Computed values

Task: estimate the r2SCANh result for orthorhombic cobalt orthosilicate (Co2SiO4) (Pnma).
Answer: mean atomic volume 10.4 Å3/atom
In the lab, it shows a volume of 10.51 Å³/atom (2 K, diffraction).

Task: estimate the optB86b-vdW result for orthorhombic rubidium titanyl phosphate (RbTiO(PO4)) (Pna2_1).
Answer: mean atomic volume 14.0 Å3/atom
In experiments on it, the volume is 14.00 Å³/atom (diffraction).

Task: estimate the DFT (LDA) result for Bi2Mo3O12 (P21/c).
Answer: mean atomic volume 13.2 Å3/atom
In experiments on it, the volume is 14.13 Å³/atom (296 K, diffraction).

Q: What does PBEsol, at 300 K with vibrations, on the crystal relaxed again in that give for bcc iron (Im-3m)?
A: The mean atomic volume is 10.9 Å3/atom.
When Fe (Im-3m) is measured, the volume is 11.70 Å³/atom (8 K, diffraction).

Q: What does DFT-PBE give for Cs2ZnGe3Te8 (P212121)?
A: The mean atomic volume is 39.8 Å3/atom.
Experiment gives it a volume of 35.86 Å³/atom (293 K, diffraction).

Task: estimate the optB88-vdW result for cubic cobalt disulfide (CoS2) (Pa-3).
Answer: mean atomic volume 14.1 Å3/atom
Experiment gives it a volume of 14.16 Å³/atom (295 K, diffraction).

Q: What does DFT-HSE06 give for double perovskite Ca2AlNbO6?
A: The mean atomic volume is 11.0 Å3/atom.

Q: What does r2SCANh give for orthorhombic Cs1 Ho1 Te3 Zn1 (Cmcm)?
A: The mean atomic volume is 36.5 Å3/atom.
As measured, it has a volume of 35.31 Å³/atom (153 K, diffraction).

Task: estimate the PBE+D3 result for Be3Mn4Si3O12S (P-43n) (remark: D3 may have made this false).
Answer: mean atomic volume 12.2 Å3/atom
When it is measured, the volume is 12.14 Å³/atom (diffraction).

Q: What does vdW-DF2 give for fluorite-type titanium hydride?
A: The mean atomic volume is 7.7 Å3/atom.
Experiment gives it a volume of 7.42 Å³/atom (diffraction).

Task: estimate the DFT-r2SCAN result for monoclinic potassium disilicate (K2Si2O5) (Cc).
Answer: mean atomic volume 15.3 Å3/atom
Measurements on it find a volume of 15.15 Å³/atom (150 K, diffraction).

Task: estimate the optB86b-vdW result for Nd3Ga3Ge2O10S3 (P-62c).
Answer: mean atomic volume 15.4 Å3/atom

Q: What does DFT-r2SCAN give for monoclinic As1 Cu4 K1 S4 (P2_1)?
A: The mean atomic volume is 19.3 Å3/atom.
Experimentally, it has a volume of 19.65 Å³/atom (293 K, diffraction).

Task: estimate the vdW-DF-cx result for beta-strontium cyanamide.
Answer: mean atomic volume 17.0 Å3/atom
When SrCN2 (R-3m) is measured, the volume is 17.12 Å³/atom (293 K, diffraction).

Task: estimate the DFT-r2SCAN result for Cs2TlAgBr6 (Fm-3m).
Answer: mean atomic volume 34.7 Å3/atom

Task: estimate the r2SCANh result for monoclinic Ge1 In2 Li2 S6 (Cc).
Answer: mean atomic volume 22.9 Å3/atom
Experimentally, Ge1 In2 Li2 S6 (Cc) has a volume of 22.29 Å³/atom (296 K, diffraction).